When β-TaNO (No. 14) (+2% axial strain in the [100] direction) is calculated with SevenNet-l3i5 (machine-learned potential), the average volume per atom is 11.0 Å³ per atom. As measured, unstrained TaNO (P21/c) has a volume of 10.66 Å³/atom (diffraction).